Simulation summary

Ge1 O8 Si2 Sn1 (space group P3), at 4 GPa / DFT-PBEsol / hole effective mass (harmonic mean over directions): 1.572 m_0
O3 Pb1 Ti1 (space group Amm2) / rVV10 / theoretical E$_g$^dir: 2.307 eV
BN (space group F-43m), -1.5% biaxial strain in the (111) plane / DFT-r2SCAN / cell volume per atom: 5.7 Å³ per atom; vs experiment: unstrained BN (F-43m): volume = 5.91 Å³/atom (diffraction)
As1 In3 N1 P1 (space group P3m1) / DFT-PBE / heat of formation: 0.05 eV/atom